Q: What does rev-vdW-DF2 give for Cu₂PbSnS₅ (#156)?
A: The volume per atom is 19.4 Å^3/atom.

Task: estimate the PET-OMat-S (machine-learned potential) result for Pb3SnRu2O9 (P4/mmm) (+1% biaxial strain in the (100) plane).
Answer: volume per atom 13.3 Å^3/atom

Task: estimate the PBEsol result for SnTi3O8 (Cmmm).
Answer: volume per atom 10.8 Å^3/atom

Task: estimate the r2SCAN result for Cs₂BaV₄O₁₂ (#123).
Answer: volume per atom 19.7 Å^3/atom

Task: estimate the PBEsol result for NaCuVN₂ (#115).
Answer: volume per atom 13.2 Å^3/atom

Q: What does LDA give for ordered W₀.₅Mo₀.₅O₃ (#11) (biaxial ε_∥ = +1%, (001) plane)?
A: The volume per atom is 13.7 Å^3/atom.

Q: What does EAM (force field) give for Mo3Ag (Pm-3m)?
A: The volume per atom is 17.5 Å^3/atom.

Task: estimate the optB88-vdW result for rhombohedral GeTe (at p = 4 GPa).
Answer: volume per atom 26.0 Å^3/atom
Experimentally, GeTe (Fm-3m) at ambient pressure has a volume of 27.27 Å³/atom (diffraction).

Q: What does PET-MAD-S 1.6 (machine-learned potential) give for SiC (#156) (biaxial ε_∥ = -2.4%, (10-10) plane)?
A: The volume per atom is 9.9 Å^3/atom.
When unstrained SiC (51-layer polytype, R3m) is measured, the volume is 10.34 Å³/atom (diffraction).

Q: What does PBEsol give for Hf₄Al₂CN (#164)?
A: The volume per atom is 15.8 Å^3/atom.

Task: estimate the RPBE result for In₂GaAlO₆ (#146) (biaxial ε_∥ = +1%, (0001) plane).
Answer: volume per atom 11.7 Å^3/atom

Q: What does GFN1-xTB (tight binding) give for Co₃NiSi₈ (#65) (uniaxial [010] strain of -1%)?
A: The volume per atom is 13.9 Å^3/atom.

Task: estimate the PET-MAD-S 1.6 (machine-learned potential) result for InGa₅Al₂P₈ (#8).
Answer: volume per atom 21.0 Å^3/atom

Task: estimate the PBEsol result for ordered InSb₀.₂₅As₀.₇₅ (#215).
Answer: volume per atom 29.8 Å^3/atom

Q: What does r2SCAN give for ScAlO₃ (#167) (at p = 15 GPa)?
A: The volume per atom is 8.8 Å^3/atom.
In the lab, ScAlO3 (Pnma) at ambient pressure shows a volume of 9.30 Å³/atom (293 K, diffraction).

Task: estimate the PET-OMat-S (machine-learned potential) result for K₂Mn₂O₃ (#14).
Answer: volume per atom 17.1 Å^3/atom

Q: What does MACE-MPA-0 (machine-learned potential) give for ordered Sn₀.₂₅Ge₀.₃₇₅Si₀.₃₇₅ (#8) (uniaxial [001] strain of -0.8%)?
A: The volume per atom is 24.7 Å^3/atom.

Q: What does CHGNet 0.3.0+D3(BJ) (machine-learned potential) give for Sr2NCl (R-3m) (-1% biaxial strain in the (0001) plane)?
A: The volume per atom is 22.2 Å^3/atom.
In experiments on unstrained Sr2NCl (R-3m), the volume is 22.81 Å³/atom (diffraction).

Task: estimate the PBE result for RuNi (#123).
Answer: volume per atom 12.5 Å^3/atom

Q: What does rSCAN give for Ni₃PdSi₄ (#6) (uniaxial [010] strain of +2.4%)?
A: The volume per atom is 12.7 Å^3/atom.

Q: What does PBEsol give for NaZnHI2 (Pmmm)?
A: The volume per atom is 23.7 Å^3/atom.

Task: estimate the rigid-ion Morse (force field) result for tetragonal BaTiO₃ (#99) (remark: doubtful).
Answer: volume per atom 12.8 Å^3/atom
Experiment gives BaTiO3 (P4mm) a volume of 12.86 Å³/atom (diffraction).

Q: What does MACE-MPA-0 (machine-learned potential) give for HgZn₃S₃Te (#8) (uniaxial [001] strain of +0.75%)?
A: The volume per atom is 24.0 Å^3/atom.

Task: estimate the SevenNet-0 (machine-learned potential) result for B-Nb₂O₅ (uniaxial [100] strain of -0.5%).
Answer: volume per atom 12.7 Å^3/atom
Measurements on unstrained Nb2O5 (C2/c) find a volume of 11.91 Å³/atom (diffraction).

Q: What does PBEsol give for BaSn₂PAs (#99) (at p = 6 GPa)?
A: The volume per atom is 29.0 Å^3/atom.

Q: What does PBE+D3(BJ) give for NbWS2Te2 (P3m1)?
A: The volume per atom is 21.3 Å^3/atom.

Q: What does SevenNet-0+D3(BJ) (machine-learned potential) give for HfSSe (#156)?
A: The volume per atom is 22.5 Å^3/atom.

Task: estimate the PBEsol result for LaMn₃Si₂ (#191).
Answer: volume per atom 15.1 Å^3/atom

Q: What does PBEsol give for Si5C3Ge2 (I-4m2) (-1.5% biaxial strain in the (001) plane)?
A: The volume per atom is 13.5 Å^3/atom.

Q: What does PBEsol give for LiGaSTe (#39)?
A: The volume per atom is 24.6 Å^3/atom.

Task: estimate the r2SCAN+D3(BJ) result for VOCl (#59) (biaxial ε_∥ = +2.25%, (001) plane).
Answer: volume per atom 16.7 Å^3/atom
When unstrained VOCl (Pmmn) is measured, the volume is 16.44 Å³/atom (diffraction).

Task: estimate the MACE-MPA-0 (machine-learned potential) result for FeRu₃Zn₂Ge₂ (#107).
Answer: volume per atom 13.7 Å^3/atom